HfV2S4Se2 (P-3m1) by r²SCAN → density of states within about 0.2 eV of the Fermi level 0.346 states/eV per atom, spin polarisation near the Fermi level 85.23 %, largest spin moment on one atom 1.315 μB
Cs2KRbSe2 (P-4m2) by r²SCAN → density 3.307 g/cm³, mean distance to the nearest neighbour 3.542 Å, lattice constant a 5.796 Å, lattice constant c 8.195 Å, mean distance from the Se site to its 8 nearest neighbours 3.549 Å
InGaSe2I2 (Cm), under biaxial strain of -0.75% in the (010) plane by PET-OMat-S+D3(BJ) (machine-learned potential) → volume 32.1 Å³ per atom
InLaCuGa2 (I-4m2) by SOGGA11 → energy of formation -0.48 eV per atom
KLaS2 (potassium lanthanum sulfide) (R-3m), +3% [1-100] uniaxial strain by DD-RSH-CAM+SOC → computed band gap 4.18 eV [measured: KLaS2 (R-3m): optical gap = 3.82 eV (at room temperature, from the photoluminescence excitation spectrum, on a lightly Eu-doped single crystal)]
In4AlP5 (I-4) by HSE → computed band gap 1.87 eV [measured: Al0.2In0.8P (P63mc): band gap = 1.8 eV (nanostructure, 300 K, broad cathodoluminescence peak assigned to the shell)]
Ag2HgSiTe4 (Pmn21) by r2SCANh+SOC → volume 31.3 Å³ per atom
Fe3GaSi2 (P6/mmm), under biaxial strain of -1.6% in the (0001) plane by r²SCAN → volume 13.2 Å³ per atom
BeCdSe2 (P-4m2) by AFQMC → cohesive energy 3.249 eV/atom
BiTeF (P63mc) by r²SCAN → hole mass (harmonic mean over directions) 0.531 m_e
BeTa (Cmcm) by HSE (remark: doubtful: it includes the strain energy of another functional's geometry) → energy of formation -0.23 eV per atom
LuCoC2 (Amm2), +0.75% shear strain between [001] and [010] by r²SCAN (remark: doubtful: the differences between the cells may be largely numerical noise or rounding; without LO-TO splitting) → top optical phonon 1331 cm⁻¹
GeSnO4 (Pmmm) by r²SCAN → density 6.566 g/cm³, mean distance to the nearest neighbour 1.945 Å, lattice constant a 3.043 Å, lattice constant b 6.492 Å, lattice constant c 6.537 Å, mean distance from the Sn site to its 6 nearest neighbours 2.018 Å
Mn2AuGe (P4/mmm) by HSE (remark: without LO-TO splitting) → top optical phonon 198 cm⁻¹
Ni3Si (trinickel silicide) (I4/mmm), keeping the Ni3Ge lattice by DFT-LDA → density of states within about 0.2 eV of the Fermi level 0.690 states/eV per atom, mean Fermi velocity 3.445 10⁵ m/s, largest spin moment on one atom 0.000 μB
Sc2HfO5 (Cmcm) by GGA-PBEsol (remark: without LO-TO splitting) → top optical phonon 736 cm⁻¹
Li2SiTeO6 (R3) by vdW-DF3-opt1 → computed band gap 3.13 eV
ScSi2 (scandium disilicide) (P21/m) by GGA-PBEsol → computed band gap 0.00 eV
CuNO3 (copper(I) nitrate) (R-3c) by MACE-MPA-0+D3(BJ) (machine-learned potential) (remark: without LO-TO splitting) → top optical phonon 1185 cm⁻¹
Cu2CdVS2Se2 (Fmm2) by HISS → largest spin moment on one atom 1.135 μB
CdTiBr6 (R-3) by HSE (remark: without LO-TO splitting) → top optical phonon 232 cm⁻¹
MgYCuZn (F-43m) by vdW-DF3-opt1 → energy of formation -0.30 eV per atom
ScIn2AlN4 (R3m), +1% biaxial strain in the (0001) plane by GGA-PBEsol → lattice constant a 3.191 Å, lattice constant c 30.73 Å, density 6.575 g/cm³, mean distance to the nearest neighbour 2.219 Å, shortest distance from Sc to its first shell of neighbours 2.226 Å, longest distance from Sc to its first shell of neighbours 2.237 Å
tetragonal platinum monosulfide, under biaxial strain of -1.5% in the (100) plane by GGA-PBEsol → energy relative to the unstrained cell 8.662 meV/atom, mean in-plane stress, positive in tension -4.897 GPa